Crystal, Space group, Case, Theory, Remark, Result, experimental value
SrAl2ZrO6, Imm2, +0.8% biaxial strain in the (001) plane, RPBE, -, electron band mass 1.27 m_e, -
TiSnS3Se, P3m1, -, PBE+D3(BJ), -, enthalpy of formation -0.66 eV per atom, -
TiTaO4, Pmn21, +1% biaxial strain in the (100) plane, DFT-PBE, -, electronic density of states near the Fermi level (within about 0.4 eV) 0.462 states/eV per atom; near-EF spin polarization 37.61 %; maximum atom-resolved spin moment 0.417 μB; energy difference ΔE with respect to the unstrained lattice 2.137 meV per atom; mean in-plane stress σ∥ (positive = tensile) 3.186 GPa, -
ReNi2Si, Fm-3m, -, rSCAN, doubtful, net magnetic moment μ 0.32 Bohr magnetons per atom, -
tetragonal Ag₄Sc, I4/m, -, DFT (LDA), -, density of states at the Fermi level 0.342 states/eV per atom, -
rhombohedral Nb₂LiNaO₆, R3, "uniaxial strain ∥ [0001]: +3%, transverse dimensions constant", DFT-PBE, doubtful: the result may have an error that comes from the set-up or the analysis, electron band mass 1.54 m_e, -
monoclinic Cd₂SSe, Cm, -, DFT-PBE, -, enthalpy of formation -0.62 eV per atom, -
monoclinic V₃Sb₂O₈, P2₁/c, -, PBE+U, -, net magnetic moment μ 0.39 Bohr magnetons per atom, -
wurtzite InP, P6₃mc, -, r²SCAN+D4, without LO-TO splitting, top zone-centre optical mode 337 cm⁻¹, "InP (zinc blende (B3), F-43m): highest zone-centre phonon = 306.9 cm⁻¹ (confocal micro-Raman)"
monoclinic CuNa₂F₄, P2₁/c, -0.75% isotropic strain within the (100) plane, DFT-PBEsol, -, cell volume per atom 12.1 Å3/atom, unstrained CuNa2F4 (P21/c): volume = 12.26 Å³/atom (diffraction)
tetragonal TiH, P4₂/mmc, at 10 GPa, DFT-PBE, -, electronic density of states near the Fermi level (within about 0.2 eV) 0.536 states/eV per atom; mean Fermi velocity ⟨vF⟩ 2.513 10⁵ m/s, -
Ru, -, -, optB88-vdW, -, lowest zone-centre optic mode frequency (negative when imaginary) 186.1 cm⁻¹, -
BaCaHf2O6, Pmm2, -, MACE-MPA-0 (machine-learned potential), -, cell volume per atom 14.5 Å3/atom, -
monoclinic Zr₃HfO₈, Pm, -, DFT-PBE, -, cell volume per atom 12.1 Å3/atom, -
tetragonal CuCs₂F₄, I4/mmm, cell parameters taken from Cs₂AgF₄, DFT-PBE, "doubtful: the cells may be in different spin or electronic states, so their differences needn't come from the stated change", electronic density of states near the Fermi level (within about 0.2 eV) 0.149 states/eV per atom, -
monoclinic PtCoSi₂, Pm, at 12 GPa, DFT-PBEsol, -, maximum first-shell Pt–neighbour separation r_max 2.877 Å; relative change in volume ΔV/V0 -5.012 %, -
tetragonal Ag₂NaPS₄, P4̄2c, -, DFT-r2SCAN, -, directional harmonic mean hole mass ⟨1/mh*⟩⁻¹ 1.053 m_e, -
orthorhombic Fe₄Ba₂P₃Br₃, Amm2, -, PET-OMat-S (machine-learned potential), -, cell volume per atom 23.8 Å3/atom, -
rhombohedral GeScInTe₄, R3m, -, DFT (LDA), -, C33 58.90 GPa; C44 3.70 GPa, -
monoclinic Al₂Mg₃N₄, C2/c, under uniaxial strain of +1.2% in the [100] direction, DFT (LDA), doubtful, directional harmonic mean hole mass ⟨1/mh*⟩⁻¹ 1.543 m_e, -
monoclinic ZnHgCd₄Se₆, Cm, at 4 GPa, GLLB-SC, -, computed band gap 1.09 eV, -
orthorhombic NaOH, -, -, SevenNet-0 (machine-learned potential), -, bulk modulus B 22 GPa, -
tetragonal CuNaS, P4/nmm, -, DFT-PBEsol, without LO-TO splitting, top zone-centre optical mode 268 cm⁻¹, -
GeSb2Se2Te2, Imm2, -, optB88-vdW, -, enthalpy of formation -0.07 eV per atom, -
tetragonal NiRuTiSi₂, I4̄m2, -, PET-OMat-S (machine-learned potential), -, shear modulus (VRH average) 60.00 GPa; Hill Young's modulus EH 161.5 GPa; C11 220.4 GPa; C12 146.8 GPa; C13 137.1 GPa; C33 305.8 GPa, -
cubic Co, Fm3̄m, -, DFT-PBE, -, cell volume per atom 10.9 Å3/atom, volume = 11.13 Å³/atom (diffraction)
AlN, -, -, DFT (LDA), -, cell volume per atom 10.1 Å3/atom, volume = 10.43 Å³/atom (diffraction)
monoclinic AlGa₂N₃, Cc, -2% isotropic strain within the (001) plane, vdW-DF-cx, -, electron band mass 0.21 m_e, -
SnSi5C6, P3m1, at 3 GPa, DFT-r2SCAN, -, electron band mass 0.42 m_e, -
tetragonal NiIrSi₂, P4mm, -, DFT-PBE, without LO-TO splitting, top zone-centre optical mode 394 cm⁻¹, -
BiSb₃Se₄Te₂, -, "two-dimensional crystal, in-plane εxx = εyy = +0.8%", DFT-PBE, -, computed minimum direct band gap 1.067 eV, -
trigonal AlLaP₂, P3m1, -, DFT-PBEsol, -, lowest zone-centre optic mode frequency (negative when imaginary) 41.11 cm⁻¹, -